DFT results

With AM05, we obtain for the (11-20) surface of rhombohedral Cd4S3Te (space group R-3m, No. 166) (7.8 Å thin film) (remark: doubtful: it includes the strain energy of another functional's geometry) a γ_surf of 0.50 J/m^2.
Calculations on a sheet of VOCl (space group Pmmn) (1 layer) with r2SCAN+rVV10 yield an ionization potential of 5.59 eV.
With PBE, we obtain for the (100) surface of tetragonal LaScTe (space group P4/nmm, No. 129) (4.4 Å thin film) an average nearest-neighbor distance of 3.127 angstrom, a z_max − z_min of the slab's atomic positions of 2.574 angstrom and a min. internuclear distance of 3.041 angstrom.
Calculations on the (010) surface of orthorhombic FeCoB2 (space group Pmc21, No. 26) (3.9 Å thin film) with PBEsol yield a net magnetic moment μ of 0.76 Bohr magnetons per atom.
With AM05, we obtain for a silver-on-manganese substitution (Ag_Mn) in galaxite (manganese aluminate) (substituted fraction x = 1/8) (remark: doubtful: the moment doesn't fit the electron count, so bands are partly filled on this k-mesh) a total spin moment per cell of 5.159 μB and a largest atomic spin magnetic moment of 4.280 μB.
With AM05, we obtain for a neutral gold antisite on the silver site (Au_Ag) (next to 8 Ag, 2 Au and 2 Sn) in tetragonal AuAg9InSn (space group P4mm, No. 99) (24-site supercell) a N(E) within ~0.4 eV of EF of 0.289 states/eV per atom.
With r2SCAN, we obtain for the (101) surface of tetragonal PdPb2 (space group I4/mcm, No. 140) (11.3 Å thin film) a N(E) within ~0.2 eV of EF of 0.486 states/eV per atom.
Calculations on tetragonal LaRhGe3 (space group I4mm, No. 107) with LDA (remark: doubtful: it includes the strain energy of another functional's geometry) yield an enthalpy of formation of -0.81 eV atom⁻¹.
With PBEsol, we obtain for a 2D form of Bi2AsSbSe3Te3 a computed energy band gap of 0.78 eV.
Calculations on monoclinic CdZnCl4 (space group C2/m, No. 12) with MACE-MPA-0+D3(BJ) (machine-learned potential) yield a lowest optical phonon frequency at Γ (imaginary shown as negative) of 39.51 cm^-1.
Calculations on the (100) surface of orthorhombic GeSi3O8 (space group Cmmm, No. 65) (9.1 Å thin film) with PBE yield a computed minimum vertical band gap of 2.861 eV.
Calculations on the (100) surface of tetragonal CaZnBiF (space group P4/nmm, No. 129) (4.2 Å thin film) with PBEsol yield a computed energy band gap of 0.16 eV.
Calculations on hexagonal tungsten carbide (space group P-6m2, No. 187) with PBE yield a N(E) within ~0.2 eV of EF of 0.144 states/eV per atom.
Calculations on tetragonal hafnium titanate (space group I-4m2, No. 119) with PBEsol yield an a of 3.894 angstrom, a c of 10.05 angstrom, a volumetric mass density of 6.327 g/cm³, an average nearest-neighbor distance of 1.981 angstrom and a min. internuclear distance of 1.967 angstrom. As measured, HfTiO4 (Pbcn) has a density of 7.21 g/cm³.
Calculations on the (11-20) surface of rhombohedral Hg2STe (space group R3m, No. 160) (6.6 Å thin film) with PBEsol yield an ionization potential of 5.22 eV.
Calculations on a 2D form of monoclinic Bi4SeTe5 (space group Pm, No. 6) (number of layers: 2) with PBE+D3(BJ) yield an average nearest-neighbor distance of 3.032 angstrom, a thickness between the outermost atoms of 17.69 angstrom and an average interlayer distance d of 10.08 angstrom.
With AM05, we obtain for a neutral hafnium self-interstitial (Hf_i) in trigonal ThHf2O6 (space group P-31m, No. 162) (27-site supercell) a total spin moment per cell of 1.998 μB and a largest atomic spin magnetic moment of 0.650 μB.
Calculations on the (110) surface of tetragonal RuAl2 (space group I4/mmm, No. 139) (4.4 Å thin film) with WC yield a vacuum work function of 4.58 eV.
Calculations on a 2D form of rhombohedral gallium(II) sulfide (space group R-3m, No. 166) (number of layers: 4) with HSE06 yield a computed energy band gap of 2.56 eV. When GaS (3-layer polytype, R-3m) is measured, the band gap is 2.55 eV (film, room-temperature photoluminescence).
Calculations on an iodine-on-bromine substitution (I_Br) in orthorhombic Cs4Cl3Br (space group Pmmm, No. 47) (substituted fraction x = 1/4) with PBE+D3 (remark: doubtful: it includes the strain energy of another functional's geometry) yield a substitutional energy of 0.55 eV.
With GW (G0W0 from PBE), we obtain for rhombohedral InGaAl2O6 (space group R3, No. 146) a computed energy band gap of 5.16 eV.
Calculations on a bismuth-on-tellurium substitution (Bi_Te) in hexagonal zinc telluride (space group P6222, No. 180) (doped with 8.33% bismuth) with PBEsol yield a computed max. energy gap near EF of 0.248 eV and a computed HOMO-LUMO gap of 0.000 eV. Experimentally, undoped ZnTe (F-43m) has a band gap of 2.3 eV (300 K).
With PET-OMAD-S (machine-learned potential), we obtain for monoclinic InAlAsP (space group Cm, No. 8) a mean atomic volume of 24.0 Å³/atom.
With LDA, we obtain for the (11-20) surface of trigonal InGaAlAs3 (space group P3m1, No. 156) (6.1 Å thin film) a γ_surf of 0.78 J/m^2.